First-principles data

compound	space group	system	theory	remark	result	observed
Mg2Cd2S3Se	R3m	-	PET-OMAD-S (machine-learned potential)	-	formation energy -1.0 eV atom⁻¹	-
CuThPO	P4/nmm	-	PBEsol	-	reflectance R at λ = 589 nm 43.26 %; index of refraction n for 589 nm light 4.361; Im(ñ) at 589 nm 1.417; index of refraction n for 193 nm light 2.527; Im(ñ) at 193 nm 2.220	-
C5FeO5	C2/c	at 6 GPa	SOGGA	-	effective mass of electrons 4.00 m_0	-
CO2-III	Cmce	at 6 GPa	r2SCAN+D3(BJ)	doubtful: two programs disagree under rVV10	calculated Eg 7.0 eV	-
Cd3Sn3Se2Te4	Cm	-	r2SCAN+rVV10	-	volumetric mass density 6.683 g/cm3; mean NN distance 2.948 Å; lattice constant a 22.32 Å; unit-cell parameter b 4.325 Å; lattice parameter c 7.415 Å; β angle of the conventional unit cell 109.1 °	-
IrCo2Cu2Al	Imm2	-	PET-OMat-S (machine-learned potential)	without LO-TO splitting	highest-frequency Γ mode without LO–TO splitting 346 cm-1	-
okayamalite (Ca2B2SiO7)	-	-1% uniaxial strain along [100]	r2SCAN	-	mean atomic volume 10 Å³/atom	unstrained Ca2B2SiO7 (P-421m): volume 10.19 Å³/atom (diffraction)
AuV	P4/mmm	-	r2SCAN	-	formation energy -0.1 eV atom⁻¹	-